Simulation summary

At the PBEsol level, MgSiP<sub>2</sub> (Pna2<sub>1</sub>) shows a V/N of 20.8 Å³ per atom. As measured, MgSiP2 (I-42d) has a volume of 20.65 Å³/atom (diffraction).